Calculated properties

Crystal & Space group & experiment & Theory & Volume [Å³ per atom] \\
\hline
YBO$_3$ (yttrium borate) & Cmcm, orthorhombic & volume = 10.89 Å³/atom (diffraction) & r2SCAN meta-GGA & 11 \\
YPdAl$_4$Ge$_2$ & R$\bar{3}$m, rhombohedral & - & r2SCAN meta-GGA & 19 \\
LaNi$_2$GeSb & P4/nmm, tetragonal & - & r2SCAN+rVV10 & 18 \\
MgZn7Se8 & C2 & - & r2SCAN meta-GGA & 23 \\
PmS$_2$ & P2$_1$/c, monoclinic & - & r2SCAN meta-GGA & 22 \\
La3PtSi2 & Pnma & - & r2SCAN meta-GGA & 27 \\
YNi$_4$B & P6/mmm, hexagonal & - & r2SCAN meta-GGA & 12 \\
CaGa2S4 & Cccm & CaGa2S4 (P21/c): volume = 22.55 Å³/atom (270 K, diffraction) & r2SCAN meta-GGA & 22 \\
CdBeTe$_2$ & I$\bar{4}$2d, tetragonal & - & r2SCAN+rVV10 & 28 \\
Ba$_2$CuO$_2$Br & R$\bar{3}$m, rhombohedral & volume = 25.94 Å³/atom (diffraction) & HSE06 hybrid DFT & 26 \\
MgAl$_2$SiN$_4$ & Pmn2$_1$, orthorhombic & - & HSE06 hybrid DFT & 10 \\
NbPd7 & I4/mmm & - & r2SCAN meta-GGA & 15 \\
Hf$_4$BN$_2$ & C2/m, monoclinic & - & r2SCAN meta-GGA & 14 \\
ordered GeTe$_{0.5}$S$_{0.5}$ & P2$_1$/m, monoclinic & - & HSE06 hybrid DFT & 25 \\
Mg$_3$Ag$_3$Ga$_8$ & Immm, orthorhombic & - & r2SCAN meta-GGA & 18 \\
FeTiO3 & P-1 & FeTiO3 (R-3): volume = 10.53 Å³/atom (diffraction) & r2SCAN+U & 11 \\
hexagonal perovskite Ba$_5$Nb$_4$O$_{15}$ & - & volume = 14.28 Å³/atom (298 K, diffraction) & r2SCANh & 14 \\
Zn$_3$Ta$_2$O$_8$ & C2/c, monoclinic & volume = 12.26 Å³/atom (diffraction) & r2SCAN0 & 12 \\
Sb$_4$Se$_3$ & R$\bar{3}$m, rhombohedral & - & r2SCAN+rVV10 & 28 \\
SmRuGe & P4/nmm, tetragonal & SmRuGe (Pnma): volume = 19.11 Å³/atom (diffraction) & r2SCAN meta-GGA & 21 \\
HfMoTc$_2$ & Fm$\bar{3}$m, cubic & - & r2SCAN meta-GGA & 16 \\
phase II potassium nitrate & - & volume = 15.96 Å³/atom (298 K, diffraction) & HSE06 hybrid DFT & 16 \\
ScFeCo$_2$ & R$\bar{3}$m, rhombohedral & - & r2SCAN meta-GGA & 14 \\
Th6Mn23 & Fm-3m & volume = 16.93 Å³/atom (diffraction) & r2SCAN meta-GGA & 18 \\
ordered FeGa$_{0.2}$Al$_{0.8}$ & P4/mmm, tetragonal & - & r2SCAN meta-GGA & 13 \\
Ga$_2$GeTe & P$\bar{4}$m2, tetragonal & - & r2SCAN+rVV10 & 26 \\
Sc3Mo4 & R-3m & - & r2SCAN meta-GGA & 18 \\
Ce$_2$CoSi$_2$ & C2/m, monoclinic & - & r2SCAN meta-GGA & 20 \\
Ti2GeN & P63/mmc & - & DFT (PBEsol) & 12 \\
Ni$_2$FePdO$_6$ & R3, rhombohedral & - & r2SCAN+U & 10 \\
Fe$_2$Co$_2$Ge & R$\bar{3}$m, rhombohedral & - & r2SCAN meta-GGA & 12 \\
NaV$_2$O$_4$ & Pmmn, orthorhombic & NaV2O4 (C2/c): volume = 11.58 Å³/atom (293 K, diffraction) & HSE06 hybrid DFT & 12 \\